Compound  Symmetry  Case  Functional  Remark  Highest optical phonon frequency at Γ [cm^-1]  experiment
HgCd2Zn3Te6  P3m1  -  PET-OMat-S (machine-learned potential)  without LO-TO splitting  178  -
KNaTl2I4  P2/m  +3% uniaxial strain along [100]  DFT-r2SCAN  without LO-TO splitting  125  -
SnCa8GeP2  #139  -  PET-OMat-S (machine-learned potential)  without LO-TO splitting  220  -
AlWTi  #194  -  PET-MAD-S 1.6 (machine-learned potential)  without LO-TO splitting  403  -
ZrVPb  I4/mmm  -  DFT-PBEsol  without LO-TO splitting  262  -
ZnHgCd2Te4  #156  -  HISS  without LO-TO splitting  183  -
rhombohedral MoB2  -  -  DFT-PBEsol  without LO-TO splitting  925  -
TlZnCsF4  #107  +1% uniaxial strain along [001]  DFT-r2SCAN  without LO-TO splitting  399  -
In4NAs3  #38  -0.75% biaxial strain in the (001) plane  MACE-MPA-0 (machine-learned potential)  without LO-TO splitting  412  -
SbAlB2P4  #6  -  PET-OMat-S (machine-learned potential)  without LO-TO splitting  639  -
Sc3MgN  #221  -  PET-OMAD-S (machine-learned potential)  without LO-TO splitting  427  -
Ga2Na2O2SSe  #6  +2% biaxial strain in the (001) plane, other dimensions held  DFT-r2SCAN  without LO-TO splitting  694  -
KCs4H5  #166  -  DFT-PBEsol  without LO-TO splitting  725  -
Zn4MgSe5  #82  -  r2SCAN+D3(BJ)-ATM  without LO-TO splitting  296  -
Nb2MgO6  #12  on the lattice of MgV2O6  MACE-MPA-0 (machine-learned potential)  without LO-TO splitting  910  Nb2MgO6 (Pbcn): highest zone-centre phonon = 906.8 cm⁻¹ (powder, doped, Raman)
MoV5N6  #189  -  PET-OMat-S (machine-learned potential)  without LO-TO splitting  673  -